With BLYP, we obtain for rock-salt TiN [Fm-3m] a volume per atom of 10.0 A^3/atom. When it is measured, the volume is 9.49 Å³/atom (diffraction).

Calculations on InSb [R-3m] with GGA-PBE (remark: doubtful: the k-mesh, or the interpolation on it, may be too coarse) yield a volume per atom of 27.5 A^3/atom. Measurements on InSb (F-43m) find a volume of 34.12 Å³/atom (diffraction).

With GGA-PBEsol, we obtain for CdHgS2 [Cm] (ε_[100] = +1%, uniaxial) a volume per atom of 25.2 A^3/atom.

With MACE-MPA-0 (machine-learned potential), we obtain for Ni4InBi [P-6m2] a volume per atom of 14.9 A^3/atom.

Calculations on Co2AgAu [P-6m2] with EAM (force field) yield a volume per atom of 14.2 A^3/atom.

Calculations on BaMg2F6 [P-3m1] with PET-MAD-S 1.6+D3(BJ) (machine-learned potential) yield a volume per atom of 13.1 A^3/atom.

With LDA, we obtain for rock-salt ScN [Fm-3m] a volume per atom of 10.8 A^3/atom. In the lab, it shows a volume of 11.39 Å³/atom (diffraction).

Calculations on PdNiSi2 [P21/m] with GGA-PBE yield a volume per atom of 13.7 A^3/atom.

Calculations on BaSrTi2O6 [Fm-3m] with GGA-PBE yield a volume per atom of 12.7 A^3/atom.

With SevenNet-l3i5 (machine-learned potential), we obtain for C15 CaPd2 (at 1.5 GPa) a volume per atom of 19.1 A^3/atom.

Calculations on Ta2W3 [C2/m] with MACE-MPA-0 (machine-learned potential) yield a volume per atom of 16.9 A^3/atom.

With PET-OMAD-S (machine-learned potential), we obtain for ZnSiN2 [R3m] (ε_[11-20] = -1.5%, uniaxial) a volume per atom of 10.4 A^3/atom.

With GGA-PBE, we obtain for MgCdSn2O6 [R3] (at 16 GPa) a volume per atom of 11.4 A^3/atom.

Calculations on Mg2SSe [Cm] with GGA-PBEsol yield a volume per atom of 24.3 A^3/atom.

Calculations on Ba2SrTi3O9 [Cmmm] with GGA-PBEsol yield a volume per atom of 12.4 A^3/atom.

Calculations on β-Ta [P42/mnm] with EAM (force field) yield a volume per atom of 18.2 A^3/atom. In the lab, Ta (P-421m) shows a volume of 18.44 Å³/atom (295 K, diffraction).